Computed values

Compound  Space group  System  Functional  Theoretical band gap [eV]  measured
tantalum niobium germanide (Ta4NbGe3)  I4/mcm  (1 0 0) surface plane, 10.1 Å thick film  PBEsol  0.00  -
HfNb2CN2(1 1 0) surface  I4mm  8.9 Å thick film  v2-sregTM  0.00  -
Ca4MgTe4S  Immm  -  HSE06  2.48  -
intermetallic LaPdBi2  P4/nmm  -  HSE06  0.00  -
niobium cobalt telluride (NbCoTe2)  P3m1  freestanding sheet, 2L  rVV10  0.00  -
GeSiC(1 0 0) surface  I-4m2  5.0 Å thick film  r2SCAN  0.00  -
intermetallic RhCo2Al4(11-20) surface  R-3m  10.2 Å thick film  HSE06  0.00  -
cesium actinium sulfide (CsAcS2)  R-3m  (11-20) surface plane, 11.1 Å thick film  HSE06  3.04  -
cesium rhodium selenide (CsRhSe2)  R3m  (11-20) surface plane, 3.9 Å thick film  LDA  0.00  -
Zr4IrPt3Ga2Al2  Imm2  -  SOGGA  0.00  -
RbAg2Cl3  -  (010) film, about 8 Å thick (on the ordered crystal's own axes), with Cu for the outermost Ag  HISS  3.02  -
magnesium iridium antimonide (Mg2Ir3Sb)  -  (10-10)-oriented slab, ~8 Å thick, indexed on the ordered crystal's axes, outermost Mg replaced by Zn  optB88-vdW  0.00  -
intermetallic WIr2In(1 1 0) surface  P4/mmm  16.1 Å thick film  HSE06  0.00  -
SnGe4C2Si  I-4  -  HSE06  1.00  -
orthorhombic WP2  -  -  PBEsol  0.00  band gap 0 eV (a metal, no gap)
intermetallic MoIr4Cu3Al4(1 0 0) surface  C2  12.2 Å thick film  HSE06  0.00  -
intermetallic Fe2Co5Pd5  C2/m  -  r2SCAN  0.00  -
HfSnSSe3  Pm  freestanding sheet, 3L  HSE06+D3(BJ)  0.41  -
manganese rhodium gold antimonide (Mn4Rh3AuSb4)  P-43m  -  BEEF-vdW  0.00  -
hafnium arsenide (Hf2As)  P-62m  (10-10) surface plane, 18.7 Å thick film  HSE12  0.00  -
yttrium aluminum indium nitride (Y3Al3In2N8)  P2/m  -  optB88-vdW  1.96  -
Mg3VRh4  R-3m  -  rev-vdW-DF2  0.00  -
strontium calcium oxide (SrCa5O6)  C2/m  -  HSE06  5.19  -
intermetallic YPd2Ga(1 1 0) surface  Pnma  7.6 Å thick film  HISS  0.00  -